With HSE06, we obtain for Se substituting for Br in a sheet of CaOBr (1 in 8) a lattice constant a of 4.444 Å, a lattice constant b of 6.338 Å, a height between the outermost atoms of 6.295 Å, a mean distance from the doped site to its 3 nearest neighbours of 2.993 Å and a change in area per atom of -0.473 %.

Calculations on Cd substituting for In (12-fold site) in In3Cu2Ag7 [Pm] (1 in 9) with r2SCAN yield a lattice constant a of 4.976 Å, a lattice constant b of 9.439 Å, a lattice constant c of 5.103 Å, a mean distance from the doped site to its 12 nearest neighbours of 2.955 Å and a change in volume per atom of -0.394 %.

Experiment gives WO3 (P6/mmm) a = 7.298, c = 3.899 Å (diffraction). With r2SCAN, we obtain for hexagonal WO3 [P6/mmm] a lattice constant a of 7.381 Å and a lattice constant c of 3.797 Å.

Calculations on Cl substituting for C (site 3 of 3) in Hf4Ti4C5 [R3m] (1 in 10) with r2SCAN yield a lattice constant a of 6.392 Å, a lattice constant c of 15.80 Å, a mean distance from the doped site to its 6 nearest neighbours of 2.445 Å and a change in volume per atom of 3.383 %.

Calculations on AlFe4Si3 [P4/mmm] with r2SCAN yield a lattice constant a of 3.884 Å and a lattice constant c of 5.501 Å.

With r2SCAN, we obtain for Ni substituting for Fe in Ba3CaFe2O9 [P-3m1] (1 in 6) a lattice constant a of 5.683 Å, a lattice constant c of 7.049 Å, a mean distance from the doped site to its 6 nearest neighbours of 1.939 Å and a change in volume per atom of 0.183 %.

Calculations on I substituting for Se (site 1 of 3) in Ge4SSe3 [P2_1] (1 in 12) with r2SCAN+rVV10 yield a lattice constant a of 7.483 Å, a lattice constant b of 4.555 Å, a lattice constant c of 11.54 Å, a mean distance from the doped site to its 3 nearest neighbours of 2.977 Å and a change in volume per atom of 0.881 %.

Calculations on Zn substituting for Cu in Cu3LaO4 [Pm-3n] (1 in 12) with r2SCAN yield a lattice constant a of 5.753 Å, a mean distance from the doped site to its 4 nearest neighbours of 2.043 Å and a change in volume per atom of 0.581 %.

With r2SCAN, we obtain for SnIn2ZnAs4 [I-42m] a lattice constant a of 5.991 Å and a lattice constant c of 11.98 Å.

With r2SCAN, we obtain for Te substituting for Cl (site 3 of 4) in SrCl4 [P-1] (1 in 24) a lattice constant a of 5.356 Å, a lattice constant b of 7.979 Å, a lattice constant c of 7.945 Å, a mean distance from the doped site to its nearest neighbour of 2.439 Å and a change in volume per atom of 2.626 %.

Calculations on Mo substituting for Cu in roquesite (copper indium disulfide) (25% Mo) with r2SCAN yield a lattice constant a of 5.651 Å, a lattice constant c of 11.11 Å, a mean distance from the doped site to its 4 nearest neighbours of 2.298 Å and a change in volume per atom of 4.480 %.

Calculations on Sc substituting for Nb in rock-salt NbC [Fm-3m] (1 in 16) with r2SCAN yield a lattice constant a of 4.487 Å, a mean distance from the doped site to its 6 nearest neighbours of 2.263 Å and a change in volume per atom of 0.369 %.